With DFT (LDA), we obtain for trigonal SnGeSi₄ [P3m1, no. 156] a volume of 21.9 Å³/atom.
Calculations on monoclinic NiPd₃Au₃Al [C2/c, no. 15] with SevenNet-0 (machine-learned potential) yield a volume of 15.7 Å³/atom.
Calculations on monoclinic P [P2/m, no. 10] with vdW-DF-cx yield a volume of 18.7 Å³/atom. Measurements on P (Cmce) find a volume of 19.03 Å³/atom (293 K, diffraction).
Calculations on monoclinic BaSrCa₂Zn₄Ge₄ [C2/m, no. 12] with DFT (r2SCAN) yield a volume of 23.8 Å³/atom.
With hybrid DFT (HSE06), we obtain for CsPbBr3 [P4/mbm] (-1% uniaxial strain along [001]) a volume of 41.1 Å³/atom. As measured, unstrained CsPbBr3 (Pnma) has a volume of 39.83 Å³/atom (diffraction).
Calculations on cubic CdScRhPt [F4̄3m, no. 216] with WC yield a volume of 16.4 Å³/atom.
Calculations on tetragonal HfPd₂In [P4/mmm, no. 123] (+1.5% [100] uniaxial strain) with r2SCAN+SOC yield a volume of 18.1 Å³/atom.
With DFT (r2SCAN), we obtain for orthorhombic Y₂Sc₂InN₅ [Imm2, no. 44] a volume of 13.0 Å³/atom.
Calculations on Li8Hg [I4/mmm] with PET-OMat-S (machine-learned potential) yield a volume of 18.7 Å³/atom.
Calculations on cubic NbRuFeIn [F4̄3m, no. 216] ((001) in-plane biaxial strain of +3%) with hybrid DFT (HSE06) yield a volume of 15.6 Å³/atom.
With r2SCAN+rVV10, we obtain for rhombohedral NiCu₅ [R32, no. 155] a volume of 11.1 Å³/atom.
Calculations on orthorhombic Ce₃Pt₄Ge₂Si₂ [Immm, no. 71] (pressurized to 4.5 GPa) with DFT (PBEsol) yield a volume of 18.4 Å³/atom.
With DFT (r2SCAN), we obtain for orthorhombic Sc₃Li₄Si₄ [Immm, no. 71] a volume of 16.2 Å³/atom.
Calculations on L12 Mn₃Ge ((111) in-plane biaxial strain of -0.8%) with PET-OMat-S (machine-learned potential) yield a volume of 12.1 Å³/atom.
Calculations on rhombohedral CaLa₂SnO₆ [R3̄, no. 148] with DFT (PBEsol) yield a volume of 14.4 Å³/atom.
With DFT (r2SCAN), we obtain for Ti3Cu4 [I4/mmm] (-1.2% biaxial strain in the (001) plane) a volume of 13.6 Å³/atom. Experiment gives unstrained Ti3Cu4 (I4/mmm) a volume of 13.86 Å³/atom (diffraction).
Calculations on MnP-type MoAs [Pnma] (+1% biaxial strain in the (001) plane) with DFT (r2SCAN) yield a volume of 16.4 Å³/atom.
Calculations on monoclinic RhSb₃Se₃S₅ [Cm, no. 8] with rev-vdW-DF2 yield a volume of 23.2 Å³/atom.
With DFT (r2SCAN), we obtain for monoclinic NbW₂AgAl₅ [C2, no. 5] ((100) in-plane biaxial strain of -0.5%) a volume of 15.9 Å³/atom.
With DFT (PBEsol), we obtain for cubic NbV₄Rh [F4̄3m, no. 216] a volume of 13.9 Å³/atom.
With MACE-MPA-0 (machine-learned potential), we obtain for PbCu2GeO4 [I222] a volume of 13.8 Å³/atom.
Calculations on Ga4TeSe3 [Cm] (+2.4% uniaxial strain along [010]) with r2SCAN+D3(BJ) yield a volume of 26.4 Å³/atom.
With HSE12, we obtain for OsNi6Cu [P4/mmm] a volume of 11.0 Å³/atom.
With HSE06+D3, we obtain for monoclinic Hf₂TiSe₆ [C2/m, no. 12] (-0.5% [010] uniaxial strain) a volume of 24.4 Å³/atom.
With PET-MAD-S 1.6 (machine-learned potential), we obtain for orthorhombic CsMgZn₃As₃ [Pmm2, no. 25] a volume of 24.0 Å³/atom.
Calculations on rhombohedral Sn₂SiGe₂ [R3m, no. 160] with GFN1-xTB (tight binding) yield a volume of 27.3 Å³/atom.
Calculations on trigonal Au₇Pt₂ [P3̄1m, no. 162] with hybrid DFT (HSE06) yield a volume of 16.9 Å³/atom.
With GFN1-xTB (tight binding), we obtain for ZnPb3Se2Te2 [R3m] a volume of 27.0 Å³/atom.
Calculations on UBi2O6 [P-3m1] (+1% biaxial strain in the (0001) plane) with PBEsol+SOC yield a volume of 13.9 Å³/atom.
Calculations on tetragonal Hg₂Cd₅S₇ [I4̄m2, no. 119] with DFT (LDA) yield a volume of 23.8 Å³/atom.
Calculations on tetragonal SrCaMgGa₇ [P4̄m2, no. 115] with DFT (PBEsol) yield a volume of 20.8 Å³/atom.
Calculations on Sn2Si4C3Ge3 [Pmm2] (+2% biaxial strain in the (010) plane) with MACE-MPA-0 (machine-learned potential) yield a volume of 18.1 Å³/atom.